Gd3NTe3 (space group Pnma) by r²SCAN+rVV10 → cell volume per atom 27.9 Å³/atom
Mn4Li2KRbAs4 (space group Cm) by r2SCAN → cell volume per atom 23.5 Å³/atom
HfRbAsS (space group P21/m) by r2SCAN → cell volume per atom 25.7 Å³/atom
Cd2P3Cl (space group C2/c) by r²SCAN+rVV10 → cell volume per atom 22.2 Å³/atom [experiment: Cd2P3Cl (Cc): volume 22.13 Å³/atom (diffraction)]
OsNbSb (space group Pnma) by r2SCAN → cell volume per atom 18.1 Å³/atom
Hf4BaN6 (space group P2/m) by r2SCAN → cell volume per atom 15.1 Å³/atom
Nb5Ge3 (space group I4/mcm) by PBEsol → cell volume per atom 16.3 Å³/atom
Ta2LiSe4 (space group Pmma) by r2SCAN → cell volume per atom 20.4 Å³/atom
SnGeSbTe (space group R-3m) by r²SCAN+rVV10 → cell volume per atom 28.6 Å³/atom
Cu2Ba3O6 (space group I4/mmm) by r2SCAN → cell volume per atom 15.2 Å³/atom
Ru4Pb4O13 (space group F-43m) by r2SCAN → cell volume per atom 13.0 Å³/atom
Al7Zn2Th6CsSi7As2 (space group P-6m2), spin-restricted by r2SCAN → cell volume per atom 22.5 Å³/atom